Computed values

PbSnBr6 (R3) was studied in LDA, where its volume equals 31.0 Å³ per atom.
Within r2SCAN, W2MoSi6 (Fmmm) is found to have a volume of 13.4 Å³ per atom.
Within PET-OMAD-S (machine-learned potential), rhombohedral In₂NAs (R3m) is found to have a volume of 21.3 Å³ per atom.
HfNiSi2 (Pmn21) was studied in PBE, where its volume equals 14.2 Å³ per atom.
Experimentally, NaNbO3 (R3c) has a volume of 11.93 Å³/atom (84 K, diffraction). rhombohedral sodium niobium oxide (R3c) was studied in PBEsol, where its volume equals 11.9 Å³ per atom.
Within PET-OMat-S (machine-learned potential), InGa2PSb2 (Imm2) is found to have a volume of 28.8 Å³ per atom.
In experiments on In2Ge2O7 (C2/m), the volume is 12.73 Å³/atom (300 K, diffraction). thortveitite-type indium germanate (C2/m) was studied in PBEsol, where its volume equals 13.0 Å³ per atom.
Within PBEsol, hexagonal ordered Hf₀.₅Zr₀.₅N (P6̄m2) is found to have a volume of 11.6 Å³ per atom.
Within EAM (force field), triclinic Au₄Ag (P1̄) is found to have a volume of 16.9 Å³ per atom.
Within PBEsol, orthorhombic WSiGe (Pmmn) is found to have a volume of 14.2 Å³ per atom.
hexagonal FeRhGe (P6̄2m) was studied in PBEsol, where its volume equals 13.8 Å³ per atom.
tetragonal ZrOSe (P4/nmm) was studied in PET-OMat-S (machine-learned potential), where its volume equals 15.2 Å³ per atom.
Within r2SCAN, SrNb3O6 (R3m) is found to have a volume of 12.0 Å³ per atom.
Within PBE, monoclinic Al₂TaNbO₈ (Cm) is found to have a volume of 12.1 Å³ per atom.
Within MACE-MPA-0 (machine-learned potential), monoclinic Zr₂Nb₃SiCN₃ (Cm) (remark: doubtful: it relaxed to a cell whose proportions differ from the given one's by over 8%) is found to have a volume of 12.8 Å³ per atom.
Within PBEsol, monoclinic In₂Al₂S₃Se (Pm) is found to have a volume of 22.2 Å³ per atom.
monoclinic Bi₄TeSe₂ (C2/m) was studied in PBE+D3(BJ), where its volume equals 31.1 Å³ per atom.
orthorhombic Co₃CuAg₂Sn₂ (Pmm2) was studied in PBE (remark: doubtful), where its volume equals 15.6 Å³ per atom.
Fe3NiSb7As (Pm) was studied in PET-OMat-S (machine-learned potential), where its volume equals 20.1 Å³ per atom.
Within PBE+D3(BJ), tetragonal Bi₂OS₂ (P4/nmm) is found to have a volume of 21.6 Å³ per atom.
monoclinic Sc₂InGaAl₂N₆ (C2) was studied in PBE, where its volume equals 10.6 Å³ per atom.
Within PBE, orthorhombic In₈AsPSb₆ (Imm2) is found to have a volume of 34.3 Å³ per atom.
monoclinic Cd₃TeSSe (Cm) was studied in SevenNet-l3i5 (machine-learned potential), where its volume equals 30.6 Å³ per atom.
Within PBEsol, monoclinic In₄N₃Cl₃ (Cm) is found to have a volume of 20.6 Å³ per atom.